Simulation summary

Compound	Symmetry	Case	Functional	Cell volume per atom [Å^3/atom]	expt.
delafossite copper aluminum dioxide	R-3m, rhombohedral	(0001) plane strained biaxially by +1%	rigid-ion Morse (force field)	10	unstrained CuAlO2 (R-3m): volume 10.04 Å³/atom (diffraction)
cubic gallium(III) antimonide	-	(110) plane strained biaxially by -1%	PBEsol	28	-
rock-salt hafnium(III) nitride	-	(001) plane strained biaxially by +2%	PBEsol	12	unstrained HfN (Fm-3m): volume 11.53 Å³/atom (diffraction)
elpasolite YNaCs2Br6	Fm-3m, cubic	-	r2SCAN	36	volume 36.12 Å³/atom (diffraction)
body-centered cubic elemental tantalum	-	-	r2SCAN	18	volume 18.06 Å³/atom (diffraction)
diamond-cubic germanium	Fd-3m, cubic	-	RPBE	25	volume 22.63 Å³/atom (diffraction)
Mo2RuCu intermetallic	P4mm, tetragonal	-	PBEsol	14	-
Al4Sb3As	P-43m, cubic	-	PET-OMAD-S (machine-learned potential)	27	-
alpha-zirconium	P63/mmc, hexagonal	at 4 GPa	EAM (force field)	23	Zr (P63/mmc) at ambient pressure: volume 23.28 Å³/atom (diffraction)
diamond cubic elemental tin	-	at 4 GPa	PET-OMat-S (machine-learned potential)	34	Sn (Fd-3m) at ambient pressure: volume 34.19 Å³/atom (diffraction)
sodium phosphide NaP3	R-3m, rhombohedral	-	LDA	28	-
InAl3As4	P-43m	-	optB88-vdW	25	-
WC-type molybdenum monophosphide	-	(10-10) plane strained biaxially by +4.5%	vdW-DF	16	unstrained MoP (P-6m2): volume 14.35 Å³/atom (diffraction)
CaSn intermetallic	Cmcm, orthorhombic	-	r2SCAN	30	-
beta-PbLi	Pm-3m, cubic	-	PBE+D3	22	volume 21.84 Å³/atom (diffraction)
Sn2GeSi	P-4m2, tetragonal	-	LDA	27	-
wurtzite cadmium(II) selenide	-	at 1 GPa	bond-order (force field)	27	CdSe (P63mc) at ambient pressure: volume 28.05 Å³/atom (diffraction)
ZnO	F-43m	-	PET-OMAD-S (machine-learned potential)	12	ZnO (P63mc): volume 11.90 Å³/atom (298 K, diffraction)
wurtzite GaN	P63mc	-	AM05	11	volume 11.52 Å³/atom (diffraction)
Y4Se3S	Pm-3m	-	PET-OMAD-S (machine-learned potential)	22	-
RuAgRh2 intermetallic	P3m1, trigonal	-	vdW-DF2	16	-
CuGaSe2 (CGSe)	R-3m, rhombohedral	-	vdW-DF-cx	23	CuGaSe2 (I-42d): volume 21.76 Å³/atom (293 K, diffraction)
YGa2 intermetallic	P6/mmm, hexagonal	at 1 GPa	r2SCAN	21	YGa2 (P6/mmm) at ambient pressure: volume 21.10 Å³/atom (diffraction)
PdAuSn intermetallic	I4/mmm, tetragonal	-	PBEsol	18	-
ZrAl intermetallic	P4/mmm, tetragonal	-	PET-OMAD-S (machine-learned potential)	19	-
CdZnS2	P-4m2	-2.4% biaxial strain in the (001) plane	PET-OMAD-S+D3(BJ) (machine-learned potential)	21	-
lutetium ruthenium silicide LuRu2Si2	I4/mmm, tetragonal	-	r2SCAN	16	volume 16.06 Å³/atom (diffraction)
InAlP2	P-4m2	-	PET-OMat-S (machine-learned potential)	23	-
rhombohedral elemental antimony	-	at 1 GPa	LDA	29	Sb (R-3m) at ambient pressure: volume 30.20 Å³/atom (diffraction)
NaInO2 (sodium indate)	R-3m, rhombohedral	(0001) plane strained biaxially by +1.2%	PBEsol	13	-
ZrTe	P-6m2	+1.2% uniaxial strain along [0001]	r2SCAN+SOC	24	unstrained ZrTe (P-6m2): volume 23.68 Å³/atom (diffraction)
HT-lithium cobalt dioxide	-	-	PET-OMAD-S+D3(BJ) (machine-learned potential)	8	volume 8.06 Å³/atom (diffraction)